We ran HSE06 on CuV2O6 [P-1] (-1% uniaxial strain along [001]) and found that its lattice parameter a is 3.606 Å, its unit cell dimension b is 5.065 Å, its lattice parameter c is 6.727 Å, its theoretical density is 3.697 g/cm^3, its average distance from each atom to its closest neighbor is 1.719 Å and its distance from oxygen to the closest atom in its first coordination shell is 1.629 Å. Experiment gives CuV2O6 (P-1) a = 3.543 Å (diffraction, on the paper's own axes).
We ran HSE06 on chalcopyrite AgAlSe2 [I-42d] (-0.5% biaxial strain in the (001) plane) and found that its lattice parameter a is 5.977 Å, its lattice parameter c is 11.05 Å, its theoretical density is 4.928 g/cm^3, its average distance from each atom to its closest neighbor is 2.463 Å, its distance from silver to the closest atom in its first coordination shell is 2.667 Å and its longest Ag–neighbour distance in the first coordination sphere is 2.667 Å. Measurements on unstrained AgAlSe2 (chalcopyrite, I-42d) find a = 5.968, c = 10.77 Å (298 K) and a density of 5.07 g/cm³ (X-ray).